First-principles data

Within DFT (PBEsol), fluorite-type SrCl2 (Fm-3m, #225) (at 1.5 gigapascals) is found to have a volume of 26.6 A^3/atom. Measurements on SrCl2 (Fm-3m) at ambient pressure find a volume of 28.30 Å³/atom (diffraction).
Within DFT (PBE), rutile RuO2 is found to have a volume of 10.6 A^3/atom. When RuO2 (P42/mnm) is measured, the volume is 10.46 Å³/atom (diffraction).
Within DFT (PBEsol), GaSb is found to have a volume of 28.5 A^3/atom.
wurtzite BP (P6_3mc, #186) (uniaxially strained by +3% along [0001]) was studied in RPBE, where its volume equals 12.3 A^3/atom. Experiment gives unstrained BP (F-43m) a volume of 11.68 Å³/atom (diffraction).
Within DFT (PBEsol), SnSi3 (P-4m2) is found to have a volume of 23.2 A^3/atom.
rock-salt BaTe (Fm-3m, #225) (ε_biax = -1% in the (001) plane) was studied in r2SCAN meta-GGA, where its volume equals 43.3 A^3/atom. In the lab, unstrained BaTe (Fm-3m) shows a volume of 42.62 Å³/atom (diffraction).
Within DFT (PBEsol), GaAs (at 8 gigapascals) is found to have a volume of 20.7 A^3/atom. In the lab, GaAs (F-43m) at ambient pressure shows a volume of 22.59 Å³/atom (diffraction).
LiBaF3 (Pm-3m) (at 4 GPa) was studied in PET-OMat-S (machine-learned potential), where its volume equals 12.6 A^3/atom.